First-principles data

| Formula | Space group | System | Method | Remark | Result | experimental value |
|---|---|---|---|---|---|---|
| cesium uranyl tetrachloride | #12 | +4.5% biaxial strain in the (010) plane | r2SCAN+SOC | - | computed minimum direct band gap 2.357 eV | - |
| Fe<sub>3</sub>Cr<sub>3</sub>Ge<sub>2</sub> | #155 | - | DFT-r2SCAN | - | total magnetic moment per atom 0.7 μB per atom | - |
| bcc hafnium metal | - | - | WC | - | density of electronic states g(E) within roughly 0.2 eV on either side of the Fermi level 1.744 states/eV per atom; average Fermi velocity 4.186 10⁵ m/s | - |
| TiGe | #65 | on the lattice of TiSi | DFT (LDA) | - | density of electronic states g(E) within roughly 0.2 eV on either side of the Fermi level 0.523 states/eV per atom | - |
| B20 iron monosilicide | - | +3% uniaxial strain along [110] | DFT-PBEsol | - | average volume per atom 11 Å^3/atom | - |
| CoIr<sub>5</sub>Ta<sub>2</sub> | #38 | +0.5% biaxial strain in the (001) plane | PET-OMat-S (machine-learned potential) | - | average volume per atom 15 Å^3/atom | - |
| UCaBa<sub>2</sub>O<sub>6</sub> | #225 | - | DFT-PBEsol | - | stiffness matrix element C44 45.21 GPa; Poisson's ratio (Voigt–Reuss–Hill average) 0.289; polycrystalline longitudinal sound velocity 5.120 km s⁻¹; S-wave velocity of the polycrystalline material 2.791 km s⁻¹; θ<sub>D</sub> from elastic constants 366.9 K | - |
| TiZnBr<sub>6</sub> | #225 | - | PET-MAD-S 1.6 (machine-learned potential) | - | E<sub>form</sub> -1.1 eV per atom | - |
| C<sub>22</sub>H<sub>4</sub>F<sub>8</sub>O<sub>2</sub> | #2 | - | PET-MAD-S 1.6+D3(BJ) (machine-learned potential) | - | softest optical mode frequency at q = 0 (negative if unstable) 35.77 cm⁻¹ | - |
| W<sub>5</sub>Mo<sub>2</sub> | #166 | - | DFT (LDA) | - | density of electronic states g(E) within roughly 0.2 eV on either side of the Fermi level 0.527 states/eV per atom | - |
| RuNi<sub>3</sub>Nb<sub>8</sub> | #12 | - | MACE-MPA-0 (machine-learned potential) | - | compression modulus 196 GPa | - |
| Ga<sub>4</sub>Pb<sub>4</sub>GeS<sub>12</sub> | #114 | +2.4% biaxial strain in the (001) plane | DD-PBE0 | - | computed band gap E<sub>g</sub> 3.3 eV | unstrained Ga4Pb4GeS12 (P-421c): band gap = 2.28 eV (optical absorption edge) |
| CuSrO<sub>6</sub>I | #149 | - | DFT (LDA) | - | density of electronic states g(E) within roughly 0.4 eV on either side of the Fermi level 0.558 states/eV per atom | - |
| Au2Cu3NiGa2 | Amm2 | - | DFT-HSE06 | - | average volume per atom 14 Å^3/atom | - |
| C<sub>4</sub>H<sub>4</sub>S<sub>2</sub> | #4 | - | r2SCAN+D3(BJ) | - | E<sub>form</sub> 0.2 eV per atom | - |
| NiCu2Mn2O6 | R3 | - | DFT-r2SCAN | doubtful | m<sub>h</sub>* (harmonic average over directions) 1.643 m_e | - |
| plutonium(III) fluoride | #194 | - | PET-OMat-S (machine-learned potential) | - | average volume per atom 14 Å^3/atom | - |
| Fe<sub>2</sub>MnGe<sub>3</sub> | #65 | - | DFT-PBEsol | - | density of electronic states g(E) within roughly 0.2 eV on either side of the Fermi level 0.632 states/eV per atom; spin polarization near the Fermi level -49.88 %; Hill shear modulus 88.93 GPa; polycrystalline Young's modulus (Hill) 226.0 GPa; maximum local spin moment 1.858 μ_B; Poisson's ratio (Voigt–Reuss–Hill average) 0.271 | - |
| NiPtCo<sub>6</sub> | #12 | - | EAM (force field) | - | average volume per atom 11 Å^3/atom | - |
| In2GaAl2As5 | I-4m2 | - | mBEEF | - | computed minimum direct band gap 0.984 eV | - |
| Pt<sub>7</sub>Zr<sub>4</sub>Ge<sub>6</sub> | #229 | - | PET-OMAD-S (machine-learned potential) | - | Hill shear modulus 41.87 GPa; polycrystalline Young's modulus (Hill) 116.2 GPa; stiffness matrix element C11 217.4 GPa; stiffness matrix element C12 150.0 GPa; stiffness matrix element C44 48.43 GPa; Poisson's ratio (Voigt–Reuss–Hill average) 0.388 | - |
| PtCo<sub>3</sub>Fe | #11 | - | DFT-PBEsol | - | polycrystalline longitudinal sound velocity 5.415 km s⁻¹; S-wave velocity of the polycrystalline material 2.827 km s⁻¹; θ<sub>D</sub> from elastic constants 415.2 K | - |
| Hf8Cr | I4/mmm | - | DFT-PBEsol | - | E<sub>form</sub> 0.2 eV per atom | - |
| Au2Al3Zn | Pn-3m | - | MACE-MPA-0 (machine-learned potential) | - | Hill shear modulus 29.84 GPa; polycrystalline Young's modulus (Hill) 81.00 GPa; stiffness matrix element C11 122.0 GPa; stiffness matrix element C12 80.64 GPa; stiffness matrix element C44 38.19 GPa; Poisson's ratio (Voigt–Reuss–Hill average) 0.357 | - |
| Sc<sub>3</sub>S<sub>4</sub> | #12 | -1.5% biaxial strain in the (010) plane | DFT-r2SCAN | - | average volume per atom 20 Å^3/atom | - |
| Ga<sub>2</sub>MnMo<sub>3</sub>C<sub>2</sub> | #156 | - | PET-OMat-S (machine-learned potential) | - | average volume per atom 13 Å^3/atom | - |
| Ti8C2N3 | C2/m | +0.75% biaxial strain in the (001) plane | DFT-r2SCAN | - | average volume per atom 12 Å^3/atom | - |
| C<sub>6</sub>H<sub>6</sub>N<sub>2</sub>O<sub>2</sub>Te | #2 | at 1 GPa | HSE06+D3(BJ) | - | computed band gap E<sub>g</sub> 2.9 eV | - |
| Al<sub>2</sub>Ag<sub>2</sub>GeO<sub>6</sub> | #12 | - | SevenNet-l3i5 (machine-learned potential) | - | average volume per atom 12 Å^3/atom | - |
| Mg<sub>2</sub>SiS<sub>4</sub> | #164 | - | PBE0 | - | computed band gap E<sub>g</sub> 4.1 eV | - |
| AuCo<sub>4</sub>Ta | #216 | - | EAM (force field) | - | compression modulus 187 GPa | - |
| CrLi<sub>2</sub>Br<sub>4</sub> | #12 | - | MGGAC | - | total magnetic moment per atom 0.0 μB per atom | - |